Calculations on Nb3Fe3Al2 (R-3m) with r²SCAN yield an average volume per atom of 14.7 Å³ per atom. With r²SCAN, we obtain for Cs2CuNbTe4 (Fddd, no. 70) a net magnetic moment μ of 0.00 μ_B/atom. With r2SCAN+rVV10, we obtain for Bi15GdSSe16Te15 (P1, no. 1) (remark: the magnetic order is undecided) a max. atomic moment of 7.01 μB, a magnetization of 0.05 T and a min(E_non-FM) − E_FM of 0.0 meV per magnetic atom. With the study of adsorption in the RPA (on RPBE's orbitals and structures), we obtain for a (11-20)-oriented surface of NiAs-type PbPt an energy of on-top CO relative to the most favourable alternative site in the random-phase approximation of 0.38 eV and a random-phase approximation (RPA) energy of atop-bound H minus that at its lowest-energy alternative site of 0.59 eV. Calculations on Cs11La13N2Se3S20 (P1) with r²SCAN yield a shear modulus G of 22 GPa and a Young modulus of 56 GPa. Calculations on Cs16K2Ti4O17 (P-1) with r²SCAN yield a ρ of 4.47 g/cm3, a formation energy with respect to competing phases of 18 meV per atom and a cohesive energy of the solid of 4.16 eV per atom. Calculations on Rb2SnTe5 (I4/mcm, no. 140) with r2SCAN+rVV10 yield a net magnetic moment μ of 0.00 μ_B/atom. With an optimally tuned hybrid with spin-orbit coupling, we obtain for BeGeN2 (P2_1, no. 4) a computed E_g of 5.57 eV. Measurements on BeGeN2 (Pmc21) find a band gap of 4.9 eV (powder, diffuse reflectance). With r2SCAN+U, we obtain for Mn3O25P6Si2 (R-3, no. 148) a ρ of 2.90 g/cm3 and a formation energy with respect to competing phases of -2 meV per atom. With r²SCAN, we obtain for F6GeTi (P-1, no. 2) a net magnetic moment μ of 0.00 μ_B/atom. With r²SCAN, we obtain for Li2ScHfN3 (P2/m) a shear modulus G of 136 GPa and a Young modulus of 317 GPa. With r²SCAN, we obtain for a (010)-oriented surface of Cl2Cu3S (Imm2, no. 44) a workfunction of 5.35 eV. Calculations on the (100) surface of Pd6Hg2B (Fm-3m) with r²SCAN yield a surface energy σ of 1.29 J/m^2. With HSE, we obtain for aragonite-type BLaO3 a computed min. direct gap of 6.77 eV. With HSE, we obtain for stannite-type Cu2S4SnZn a net magnetic moment μ of 0.00 μ_B/atom. Calculations on L11 NiCu (R-3m) with r²SCAN (remark: the magnetic order is undecided) yield a max. atomic moment of 0.45 μB, a magnetization of 0.00 T, a magnitude of the spin polarisation of the Fermi-level density of states of 0.00 % and a min(E_non-FM) − E_FM of -3 meV per magnetic atom. With r²SCAN, we obtain for Al3CoScZr (P-3m1, no. 164) a net magnetic moment μ of 0.12 μ_B/atom. With r²SCAN, we obtain for As6Ir7Sc4 (Im-3m, no. 229) an average volume per atom of 16.1 Å³ per atom. Calculations on GeLaSc (P-62m, no. 189) with r²SCAN yield a shear modulus G of 40 GPa and a Young modulus of 100 GPa. With r2SCAN+U+rVV10, we obtain for a (100)-oriented surface of ClCu6O8Ta (Fm-3m, no. 225) a surface energy σ of 1.55 J/m^2. Calculations on the (010) surface of Cs2TeO4 (Pnma) with r2SCAN+rVV10 yield a surface energy σ of 0.31 J/m^2. With r²SCAN, we obtain for BiO6Y3 (Ia-3, no. 206) (remark: with spin-orbit coupling) a formation energy with respect to competing phases of 51 meV per atom. Calculations on Ca2UN3 (C2/m) with r²SCAN yield a computed E_g of 0.93 eV. Calculations on monoclinic beta-MoO3 with HSE yield a computed E_g of 2.97 eV. When MoO3 (Pnma) is measured, the band gap is 2.9 eV (direct).